Compound, Symmetry, Functional, Result, expt.
delafossite AgScO2, R-3m, GW (G₀W₀@r2SCAN), calculated smallest direct gap 4.35 eV; quasiparticle weight at the valence band maximum 0.76; quasi-particle pole strength at the conduction band bottom 0.78; calculated fundamental gap including spin–orbit effects 3.69 eV; calculated spin-orbit-corrected direct band-gap energy 4.32 eV, "optical gap 3.8 eV (powder, diffuse reflectance)"
Sr2Al3O6F, "P-1, no. 2", hybrid DFT (HSE06), calculated smallest direct gap 6.23 eV; calculated fundamental gap including spin–orbit effects 6.22 eV, -
K2Fe(SeO4)2·2H2O, "P-1, no. 2", hybrid DFT (HSE06), calculated smallest direct gap 3.14 eV, -
Cs2NaAg3F12, "R-3, no. 148", hybrid DFT (HSE06), calculated smallest direct gap 3.88 eV; calculated fundamental gap including spin–orbit effects 3.84 eV, -
C12H9ClN4Pt, "C2/c, no. 15", hybrid DFT (HSE06), calculated smallest direct gap 3.52 eV; calculated fundamental gap including spin–orbit effects 3.40 eV; calculated spin-orbit-corrected direct band-gap energy 3.40 eV, -
C9H10N2OS, P21, hybrid DFT (HSE06), calculated smallest direct gap 3.60 eV; calculated fundamental gap including spin–orbit effects 3.60 eV, -
Rb2NaTl3Br6, "C2/m, no. 12", hybrid DFT (HSE06), calculated smallest direct gap 4.00 eV; calculated fundamental gap including spin–orbit effects 3.79 eV; calculated spin-orbit-corrected direct band-gap energy 3.79 eV, -
AgCuCl4, "C2/c, no. 15", hybrid DFT (HSE06), calculated smallest direct gap 1.60 eV, -
LaCuSe2, "P3m1, no. 156", hybrid DFT (HSE06), calculated smallest direct gap 2.51 eV; calculated fundamental gap including spin–orbit effects 2.08 eV, -
Rb2PuTa3O12, "R-3m, no. 166", hybrid DFT (HSE06), calculated smallest direct gap 2.54 eV, -
Rb2KAlP2, "Ibam, no. 72", hybrid DFT (HSE06), calculated smallest direct gap 1.64 eV; calculated fundamental gap including spin–orbit effects 1.64 eV, -
Zn2CoF6, "C2/c, no. 15", hybrid DFT (HSE06), calculated smallest direct gap 4.51 eV, -
HgCd2Te3, Cmc21, hybrid DFT (HSE06), calculated smallest direct gap 1.06 eV; calculated fundamental gap including spin–orbit effects 0.76 eV; calculated spin-orbit-corrected direct band-gap energy 0.76 eV, -
LiMn3F7, "Cmcm, no. 63", hybrid DFT (HSE06), calculated smallest direct gap 5.07 eV, -
MnGe2F6, "C2/c, no. 15", hybrid DFT (HSE06), calculated smallest direct gap 5.14 eV, -
Y4Te3Se4, "C2/m, no. 12", hybrid DFT (HSE06), calculated smallest direct gap 2.22 eV; calculated fundamental gap including spin–orbit effects 1.98 eV; calculated spin-orbit-corrected direct band-gap energy 2.11 eV, -